HSE06 predicts that In₂Cr₃O₈ [C2/m] has a computed energy band gap of 0.7 eV.

HSE06 predicts that Bi2Ge2Se5 [P-3m1] has a computed energy band gap of 0.9 eV.

r2SCAN predicts that NdNi₂Al₅ [Immm] (remark: 4f levels left out) has a computed energy band gap of 0.0 eV.

As measured, CdSiP2 (I-42d) has a band gap of 2.2 eV. GW (G₀W₀@r2SCAN) predicts that cadmium silicon diphosphide [I4̄2d] (start: r²SCAN) has a computed energy band gap of 2.1 eV.

r2SCAN predicts that NaSc₃S₄ [P6₃/mmc] has a computed energy band gap of 0.0 eV.

HSE06 predicts that IrSb₆O₁₂ [R3̄] has a computed energy band gap of 1.3 eV.

r2SCAN predicts that Y₆Mg₅Sn [Cmmm] has a computed energy band gap of 0.0 eV.

In the lab, CoAsS (Pca21) shows a band gap of 0.5 eV (cobaltite). HSE06 predicts that cobaltite (cobalt arsenide sulfide) has a computed energy band gap of 1.8 eV.

HSE06 gives Ra₂WO₅ [P1] a computed energy band gap of 4.0 eV.

r2SCAN+rVV10 gives wurtzite-derived zinc titanium nitride a computed energy band gap of 2.7 eV.

r2SCAN predicts that In₂AlN₃ [Cmc2₁] has a computed energy band gap of 1.1 eV.

As measured, LiGaSe2 (Pna21) has a band gap of 3.66 eV (at 80 K, from the optical absorption edge, on a single crystal). HSE06 gives orthorhombic lithium gallium diselenide a computed energy band gap of 3.2 eV.